Simulation summary

1. Cd2PI, two-dimensional crystal: PBE+D3(BJ) calculated VBM–CBM gap 0.58 eV
2. BaSrZr2O6 in P4/mmm, +6.75% shear strain between [100] and [001]: DFT-LDA (remark: doubtful) mh* (harmonic average over directions) 1.186 m0
3. MoWTe4, two-dimensional crystal, +6% uniaxial strain along a shortest lattice vector: vdW-DF-cx electron affinity 4.18 eV
4. TiNb3O8 in C2/m, No. 12: SevenNet-l3i5 (machine-learned potential) formation enthalpy -2.55 eV/atom
5. AlGaAsSb in R3m, No. 160: DFT (PBE) average volume per atom 27.0 Å³ per atom
6. dicopper sulfide (Cu2S) in P43212, No. 96, -1% uniaxial strain along [110]: DFT (PBEsol) lowest optical-branch frequency at the BZ center (negative for an imaginary mode) 52.27 cm⁻¹
7. rutile TiO2 in P42/mnm, -3% biaxial strain in the (110) plane: DFT-LDA out-of-plane strain ε⊥ for the (110) orientation 1.139 %
8. Ti3Ca2BaO9 in Cmmm, No. 65, at 3 GPa: r2SCAN meta-GGA calculated VBM–CBM gap 2.28 eV
9. AlGaMg3O6 in R3m, No. 160, +0.5% uniaxial strain along [0001]: r2SCAN+rVV10 average volume per atom 10.8 Å³ per atom
10. Zr3N4 in I-43d: PBE0 calculated VBM–CBM gap 3.28 eV; vs lab value: Zr3N4 (cubic Th3P4 type, I-43d): band gap 1.6 eV (direct; spectroscopy combined with theory, soft X-ray spectroscopy)
11. cubic sodium tetraselenophosphate: r2SCAN meta-GGA average volume per atom 24.4 Å³ per atom
12. GeSi3O8 in P3, No. 143, +1.6% uniaxial strain along [0001]: MACE-MPA-0 (machine-learned potential) average volume per atom 16.8 Å³ per atom
13. Pt13Gd6Ge4 in Im-3m, No. 229: PBE+U average volume per atom 19.3 Å³ per atom
14. Hg3MgS4 in Pm, No. 6: DFT (PBEsol) (remark: doubtful: the gap is so narrow that the bands may be inverted) mh* (harmonic average over directions) 0.119 m0
15. Al2GaInSb4 in P1, No. 1, Cm order with 54% unlike pairs: HSE06 hybrid DFT (remark: doubtful: it includes the strain energy of another functional's geometry) ΔE relative to the Cm ordered structure (46% unlike pairs) 1.200 meV per atom
16. arsenic(II) sulfide (AsS) in P63/mmc, No. 194: r2SCAN+D3(BJ) average volume per atom 18.4 Å³ per atom; vs lab value: AsS (P21/c): volume 25.03 Å³/atom (293 K, diffraction)
17. CuAgBr2 in P3m1, No. 156: GFN1-xTB (tight binding) electron effective mass 0.51 m0
18. TiPbO2S in P4mm, No. 99, at 10 GPa: HSE06 hybrid DFT calculated VBM–CBM gap 1.18 eV
19. rock-salt vanadium(III) nitride: WC electronic density of states near the Fermi level (within about 0.2 eV) 0.816 states/eV per atom, average band velocity magnitude at EF 4.593 10⁵ m/s
20. NiCu2Ru in P4/mmm: WC calculated VBM–CBM gap 0.00 eV
21. Ge2SiN4 in P21/m: DFT (PBE) calculated VBM–CBM gap 2.67 eV
22. SnSiO4 in Cmmm, No. 65: PW91+U calculated direct gap Eg,dir 1.833 eV
23. alpha-quartz silicon(IV) oxide in P3221, No. 154: DFT (PBEsol) a 4.958 Å, unit cell dimension c 5.453 Å, crystal density 2.578 g/cm^3, mean nearest-neighbor separation 1.621 Å, minimum first-shell distance around Si 1.621 Å, largest Si–ligand distance in the first coordination shell 1.625 Å; vs lab value: a = 4.913, c = 5.405 Å (α-quartz), density 2.65 g/cm³ (α-quartz (low quartz))
24. Ga4Ta2ScYAs4 in C222, No. 21, +2% uniaxial strain along [100]: DFT (PBEsol) a 9.009 Å, lattice parameter b 9.044 Å, unit cell dimension c 5.131 Å, crystal density 8.535 g/cm^3, mean nearest-neighbor separation 2.683 Å, minimum first-shell distance around Y 2.766 Å
25. Ti4Si3Ge in P2/m, No. 10: PET-OMat-S (machine-learned potential) modulus of rigidity (Hill average) 53.84 GPa, isotropic Young's modulus in the Voigt–Reuss–Hill (VRH) scheme 140.8 GPa
26. CdCuGeSiO6 in R3: DFT (PBEsol) electronic density of states near the Fermi level (within about 0.2 eV) 0.310 states/eV per atom, spin polarisation near the Fermi level -99.42 %, largest local magnetic moment (spin contribution) 0.598 Bohr magnetons
27. PbBaS2 in R-3m, No. 166, -2% uniaxial strain along [11-20]: DFT (PBE) calculated VBM–CBM gap 1.78 eV
28. MoWO6 in Pmm2, No. 25, +1.5% uniaxial strain along [001]: SevenNet-l3i5 (machine-learned potential) strain energy per atom 1.281 meV per atom, axial stress under uniaxial loading (tensile positive) 1.748 GPa
29. Cu9NiPt2 in P4/mmm, No. 123, -3% biaxial strain in the (110) plane: DFT (PBE) (remark: doubtful) electronic density of states near the Fermi level (within about 0.4 eV) 0.429 states/eV per atom
30. Al2CoRh in P4/mmm, No. 123, +1.5% uniaxial strain along [100], other dimensions held: SCAN electronic density of states near the Fermi level (within about 0.2 eV) 0.342 states/eV per atom, average band velocity magnitude at EF 3.689 10⁵ m/s
31. Mg6SeTe5 in Cmmm, No. 65, +2.4% biaxial strain in the (001) plane: PBEsol+D3(BJ) average volume per atom 24.6 Å³ per atom
32. cubic perovskite PbSnO3 in Pm-3m, at 4 GPa, started as Pmmm: DFT (PBE) enthalpy difference with respect to the Pm-3m structure 0.00 meV per atom